Computed values

LAK run on CoIrNbRu (space group Pmmm, No. 47) finished: volume per atom = 14.4 Å^3/atom
PBE+D3(BJ) run on BiSb3Te6 (space group Cm), +2.4% biaxial strain in the (100) plane finished: volume per atom = 32.7 Å^3/atom
LAK run on Co₂IrNi (space group P3m1, No. 156), uniaxially strained by +1% along [11̄00] finished: volume per atom = 12.6 Å^3/atom
rigid-ion Morse (force field) run on ordered Mg₀.₅Zn₀.₅O (space group P3m1, No. 156), uniaxially strained by -1% along [0001] finished: volume per atom = 11.8 Å^3/atom
PET-OMAD-S (machine-learned potential) run on Hg3Bi2 (space group Pn-3m) finished: volume per atom = 33.0 Å^3/atom
LDA run on copper finished: volume per atom = 10.9 Å^3/atom [observed: volume = 11.58 Å³/atom (diffraction)]
PBEsol run on CePd2Si2 (space group I4/mmm), -2.4% biaxial strain in the (001) plane finished: volume per atom = 16.7 Å^3/atom
r2SCAN run on ordered Sc₀.₅In₀.₅N (space group R3̄m, No. 166) finished: volume per atom = 12.0 Å^3/atom
PBE+D3(BJ) run on β-silicon nitride (space group P6₃/m, No. 176), at p = 9 GPa finished: volume per atom = 10.2 Å^3/atom [observed: Si3N4 (P63/m) at ambient pressure: volume = 10.39 Å³/atom (200 K, diffraction)]
PBEsol run on high quartz (silica) finished: volume per atom = 13.8 Å^3/atom [observed: volume = 13.23 Å³/atom (diffraction)]
revTPSS run on hexagonal cesium magnesium chloride, (0001)-plane biaxial strain: -3% finished: volume per atom = 27.7 Å^3/atom
PBE+D3(BJ) run on α′-gallium(III) sulfide (space group Cc, No. 9) finished: volume per atom = 21.3 Å^3/atom [observed: volume = 21.34 Å³/atom (294 K, diffraction)]
PBE run on thiospinel zinc thiochromite finished: volume per atom = 18.3 Å^3/atom [observed: volume = 17.72 Å³/atom (diffraction)]
rev-vdW-DF2 run on PbZnS2 (space group P-6m2) finished: volume per atom = 27.8 Å^3/atom
Tersoff (force field) run on ordered Si₀.₅Ge₀.₅ (space group P3m1, No. 156) finished: volume per atom = 21.3 Å^3/atom
PBEsol run on wurtzite mercury telluride, initialized in the wurtzite phase finished: volume per atom = 34.6 Å^3/atom [observed: HgTe (F-43m): volume = 33.85 Å³/atom (diffraction)]
r2SCAN+D3(BJ) run on 4H-gallium selenide finished: volume per atom = 24.5 Å^3/atom [observed: volume = 24.41 Å³/atom (diffraction)]
PET-OMat-S (machine-learned potential) run on ordered PdGe₀.₂₅Si₀.₇₅ (space group Pm, No. 6) finished: volume per atom = 15.5 Å^3/atom
PET-OMAD-S (machine-learned potential) run on cadmium tin phosphide (space group R3m, No. 160), uniaxially strained by +1.5% along [0001] finished: volume per atom = 25.5 Å^3/atom
PET-OMAD-S (machine-learned potential) run on Cd₆Se₅Te (space group R3, No. 146), uniaxially strained by +3% along [0001] finished: volume per atom = 29.4 Å^3/atom
rVV10 run on Hf₃S₈Sn (space group P3̄m1, No. 164) finished: volume per atom = 23.0 Å^3/atom
r2SCAN+D3(BJ) run on corundum-type rhodium(III) oxide, (0001)-plane biaxial strain: +3% finished: volume per atom = 10.7 Å^3/atom
PBE run on C₄Ta₅Ti₃ (space group P3m1, No. 156) finished: volume per atom = 13.5 Å^3/atom
r2SCAN run on ordered In₀.₈Ga₀.₂Sb (space group Imm2, No. 44) finished: volume per atom = 33.9 Å^3/atom